compound & space group & case & observed & functional & remark & result \\
\hline
LaAlO3 & P3m1 & - & LaAlO3 (R-3c): band gap = 5.6 eV (single crystal, optical measurement) & GW (G0W0 from PBE) & - & calculated smallest direct gap 4.064 eV \\
MnNi2Sb & P42/mmc & - & - & LDA & not the ground state & density 9.121 g/cm³; mean distance to the nearest neighbour 2.514 Å; lattice constant a 6.067 Å; lattice constant c 5.818 Å \\
rock-salt ZnTe & - & - & - & WC & - & density of states within about 0.2 eV of the Fermi level 0.519 states/eV per atom; mean Fermi velocity 6.278 10⁵ m/s \\
IrAg2CuAl2 & P-4m2 & at p = 12 GPa & - & GGA-PBEsol & - & lattice constant a 4.231 Å; lattice constant c 5.380 Å; density 9.059 g/cm³; mean distance to the nearest neighbour 2.427 Å; shortest distance from Ag to its first shell of neighbours 2.409 Å; longest distance from Ag to its first shell of neighbours 2.767 Å \\
MgZnO2 & P3m1 & (0001) biaxial strain, ε = +3.6% & - & GGA-PBE & - & strain normal to the (0001) plane -4.696 % \\
ScInN2 & C2/m & - & - & LDA & - & calculated smallest direct gap 1.392 eV \\
YCd & Pm-3m & - & a = 3.719 Å (diffraction) & LDA & - & density 6.898 g/cm³; mean distance to the nearest neighbour 3.157 Å; lattice constant a 3.646 Å; mean distance from the Y site to its 8 nearest neighbours 3.157 Å \\
ZnGeN2 & P3m1 & - & ZnGeN2 (Pna21): volume = 11.40 Å³/atom (diffraction) & revPBE & - & volume 12 Å³/atom \\
Mo4S6SeTe & Pm & at 4 GPa & - & GFN1-xTB (tight binding) & - & calculated smallest direct gap 1.171 eV \\
IrO2 & - & 2D slab & - & optB88-vdW & - & density of states within about 0.2 eV of the Fermi level 0.868 states/eV per atom; mean in-plane Young's modulus of the sheet 131.6 N/m \\
2H-CuAlO2 & P63/mmc & - & - & rev-vdW-DF2 & - & calculated smallest direct gap 2.658 eV \\
SiGe & P-6m2 & - & Si0.5Ge0.5 (diamond-type random alloy, Fd-3m): highest zone-centre phonon = 490 cm⁻¹ (film, 300 K, Raman scattering) & PET-OMat-S (machine-learned potential) & without LO-TO splitting & highest zone-center phonon 474 cm-1 \\
CdZnF4 & Cmmm & at p = 9 GPa & - & PBEsol+D3 & - & volume 12 Å³/atom \\
SnC & P63/mmc & - & - & GGA-PBEsol & - & bulk modulus 124 GPa \\
InBi & F-43m & - & InBi (P4/nmm): volume = 29.88 Å³/atom (diffraction) & vdW-DF2 & - & volume 45 Å³/atom \\
Ca2ZnO3 & Immm & - & - & rigid-ion Morse (force field) & - & volume 12 Å³/atom \\
MoO2 & Fm-3m & - & MoO2 (P21/c): volume = 10.83 Å³/atom (diffraction) & rev-vdW-DF2 & - & volume 10 Å³/atom \\
In3PSb2 & Imm2 & +0.75% uniaxial strain along [100] & - & revPBE+D3 & - & energy relative to the unstrained cell 0.345 meV/atom; uniaxial stress, positive in tension 0.444 GPa \\
Cd3SnSe3Te & P3m1 & - & - & GGA-PBE & - & calculated band gap 0.6 eV \\
NbVWSe8 & Cm & - & - & r²SCAN & - & calculated band gap 0.0 eV \\
FeCoNi & I4mm & - & - & r²SCAN & - & density of states within about 0.2 eV of the Fermi level 0.766 states/eV per atom; mean Fermi velocity 3.075 10⁵ m/s; spin polarisation near the Fermi level -62.81 %; largest spin moment on one atom 3.046 μB \\
La4S3Te3 & R3m & - & - & HSE & - & calculated smallest direct gap 1.535 eV \\
Ga5AlN6 & P3m1 & (0001) biaxial strain, ε = +2.4% & - & GGA-PBE & - & volume 12 Å³/atom \\
alpha-BeSO4 & - & - & - & HSE06+D3(BJ) & - & calculated smallest direct gap 9.210 eV \\
Cd2SSe & Cm & shear strain of +1.5% between the [100] and [010] directions & - & r²SCAN & - & mean distance to the nearest neighbour 2.584 Å; shortest distance from S to its first shell of neighbours 2.553 Å; longest distance from S to its first shell of neighbours 2.578 Å \\
ε-HFeO2 & Pmn21 & - & HFeO2 (α (goethite), Pnma): ordered moment = 4 μB (for Fe) & GGA-PBEsol & - & density of states within about 0.2 eV of the Fermi level 0.459 states/eV per atom; spin polarisation near the Fermi level -99.69 %; largest spin moment on one atom 0.915 μB \\
RuCoSi2 & P21 & - & - & GGA-PBEsol & - & volume 12 Å³/atom \\
In2Al3N5 & R3m & (0001) biaxial strain, ε = +1% & - & GGA-PBEsol & - & lattice constant a 3.290 Å; lattice constant c 40.27 Å; density 5.023 g/cm³; mean distance to the nearest neighbour 1.938 Å; shortest distance from Al to its first shell of neighbours 1.861 Å; longest distance from Al to its first shell of neighbours 1.987 Å \\
In2Ga3AsN4 & P1 & +2.4% uniaxial strain along [001], other dimensions held & - & GGA-PBEsol & - & calculated band gap 0.2 eV \\
Ba3GeSe4 & Pm-3m & - & - & GGA-PBEsol & - & bulk modulus 43 GPa \\
Cd2C & Fm-3m & - & - & GGA-PBEsol & - & density of states within about 0.2 eV of the Fermi level 0.132 states/eV per atom; shear modulus (Hill average) 37.54 GPa; Young's modulus (Hill average) 100.1 GPa; elastic constant C11 196.3 GPa; elastic constant C12 51.66 GPa; elastic constant C44 23.41 GPa \\
InAlPAs & R3m & +2% biaxial strain in the (0001) plane & - & PET-OMat-S (machine-learned potential) & without LO-TO splitting & highest zone-center phonon 344 cm-1 \\